DFT results

tetragonal LiCu$_2$Ni (P4/mmm, no. 123) by DFT-r2SCAN => volume 11 Å³/atom
tetragonal ScPd$_2$Cu (I4/mmm, no. 139) by r2SCAN+SOC => volume 15 Å³/atom
KYSeTe (R3m) by DFT-r2SCAN => volume 32 Å³/atom
Ni2Ga2Sn (P-3m1), -3% biaxial strain in the (0001) plane by DFT (LDA) => volume 14 Å³/atom
monoclinic Ba$_2$Bi$_2$O$_2$Se$_3$ (C2/m, no. 12) by DFT (LDA) => volume 25 Å³/atom; vs lab value: Ba2Bi2O2Se3 (P21/c): volume = 26.45 Å³/atom (295 K, diffraction)
monoclinic AlSiS (C2/m, no. 12) by r2SCAN+rVV10 => volume 21 Å³/atom
SiO2 (P21), at 16 GPa by PET-OMat-S (machine-learned potential) => volume 11 Å³/atom; vs lab value: SiO2 (P3221) at ambient pressure: volume = 12.55 Å³/atom (diffraction)
monoclinic YLu$_3$Co$_4$ (Cm, no. 8) by SevenNet-l3i5 (machine-learned potential) (remark: doubtful: it relaxed to a cell whose proportions differ from the given one's by over 8%) => volume 19 Å³/atom